With GGA-PBEsol, we obtain for Y₂O₃ (yttrium oxide) (space group P4̄2₁c) (ε_biax = +0.8% in the (110) plane) an electron effective mass of 0.51 m_e. Calculations on SnCuO₂ (space group P4mm) with PBE+D3 yield a density of states within about 0.2 eV of the Fermi level of 0.419 states/eV per atom and a mean Fermi velocity of 3.388 10⁵ m/s. With CHGNet 0.3.0 (machine-learned potential), we obtain for tetragonal zirconia ([001] axis strained uniaxially by +1%) an energy relative to the unstrained cell of 0.443 meV/atom and a uniaxial stress, positive in tension of 1.557 GPa. With rev-vdW-DF2, we obtain for Pb₂InPO₆ (space group Pmm2) (remark: doubtful) a hole mass (harmonic mean over directions) of 2.232 m_e. With revPBE, we obtain for BaPt₅ (space group P6/mmm) a density of states within about 0.2 eV of the Fermi level of 0.639 states/eV per atom. With GGA-PBE, we obtain for α-silicon nitride (ε_biax = -1% in the (0001) plane) a computed band gap of 4.87 eV. Experimentally, unstrained Si3N4 (P31c) has an optical gap of 5.6 eV (powder, diffuse reflectance edge). With GGA-PBEsol, we obtain for CuIn4 (space group C2/m) a formation energy of 0.08 eV/atom. Calculations on Cd5ZnO6 (space group P-3m1) (at 10 GPa) with r²SCAN yield a change in volume of -5.505 %. Calculations on B2NSb (space group Amm2) (on the lattice of B2NAs) with r²SCAN yield a density of states within about 0.4 eV of the Fermi level of 0.174 states/eV per atom. Calculations on WSi₃C₄ (space group P3m1) with SevenNet-0 (machine-learned potential) yield a volume of 11.0 Å³/atom. With MACE-MPA-0 (machine-learned potential), we obtain for ZrSnTe (space group P4/nmm) (on the lattice of ZrGeTe) (remark: without LO-TO splitting) a highest zone-center phonon of 242 cm-1. With GGA-PBEsol, we obtain for wurtzite zinc sulfide a density of 4.203 g/cm³, a mean distance to the nearest neighbour of 2.320 Å, a lattice constant a of 3.783 Å, a lattice constant c of 6.211 Å and a shortest distance from Zn to another atom of 2.320 Å. In the lab, it shows a density of 4.09 g/cm³ (wurtzite 2H, X-ray density) and a = 3.822, c = 6.27 Å (powder, X-ray diffraction).